First-principles data

r²SCAN+U gives VCr2Li3O6 (C2/m, #12) a largest atomic magnetic moment of 2.41 μ_B, a saturation magnetization of 0.00 T and an E(lowest non-FM order) − E(FM) of -50 meV per magnetic atom.
r²SCAN predicts that NiTiSb (F-43m, #216) has a largest atomic magnetic moment of 0.46 μ_B, a saturation magnetization of 0.00 T, a magnitude of the spin polarisation of the Fermi-level density of states of 0.00 % and an E(lowest non-FM order) − E(FM) of -10 meV per magnetic atom.
r²SCAN gives Fe4VTi5 (P4/mmm, #123) a largest atomic magnetic moment of 1.81 μ_B, a saturation magnetization of 0.00 T, a magnitude of the spin polarisation of the Fermi-level density of states of 0.00 % and an E(lowest non-FM order) − E(FM) of -182 meV per magnetic atom.
r²SCAN predicts that EuGd3S4 (Pmmm) has a largest atomic magnetic moment of 7.03 μ_B, a saturation magnetization of 0.00 T, a magnitude of the spin polarisation of the Fermi-level density of states of 0.00 % and an E(lowest non-FM order) − E(FM) of -33 meV per magnetic atom.
r²SCAN gives InFe2Sc6 (Immm, #71) a largest atomic magnetic moment of 2.23 μ_B, a saturation magnetization of 0.08 T, a magnitude of the spin polarisation of the Fermi-level density of states of 5 % and an E(lowest non-FM order) − E(FM) of 12 meV per magnetic atom.
r²SCAN+U gives Zn2CoTeO6 (C2/c) (remark: the magnetic order is undecided) a largest atomic magnetic moment of 2.60 μ_B, a saturation magnetization of 0.00 T and an E(lowest non-FM order) − E(FM) of 0.0 meV per magnetic atom.
r²SCAN gives ReLi5O5 (C2/m, #12) a largest atomic magnetic moment of 0.79 μ_B, a saturation magnetization of 0.00 T and an E(lowest non-FM order) − E(FM) of -49 meV per magnetic atom.
r²SCAN+U gives infinite-layer CuSrO2 (P4/mmm, #123) a largest atomic magnetic moment of 0.54 μ_B and a saturation magnetization of 0.00 T.
r²SCAN+rVV10 predicts that InCo4As3 (Imm2, #44) has a largest atomic magnetic moment of 0.57 μ_B, a saturation magnetization of 0.03 T and a magnitude of the spin polarisation of the Fermi-level density of states of 19 %.
r²SCAN predicts that Mn2Ge (Fmmm, #69) has a largest atomic magnetic moment of 3.53 μ_B, a saturation magnetization of 0.00 T, a magnitude of the spin polarisation of the Fermi-level density of states of 0.00 % and an E(lowest non-FM order) − E(FM) of -65 meV per magnetic atom.
r²SCAN gives Mn3Pd3Au2 (Cmmm) (remark: the magnetic order is undecided) a largest atomic magnetic moment of 4.24 μ_B, a saturation magnetization of 0.47 T, a magnitude of the spin polarisation of the Fermi-level density of states of 35 % and an E(lowest non-FM order) − E(FM) of -104 meV per magnetic atom.
r²SCAN+U gives W2FeNaO8 (P2/c, #13) a largest atomic magnetic moment of 3.96 μ_B, a saturation magnetization of 0.00 T and an E(lowest non-FM order) − E(FM) of -1 meV per magnetic atom. When it is measured, the ordered moment is 4.5 μB (single crystal, for Fe, 1.6 K, single-crystal neutron diffraction).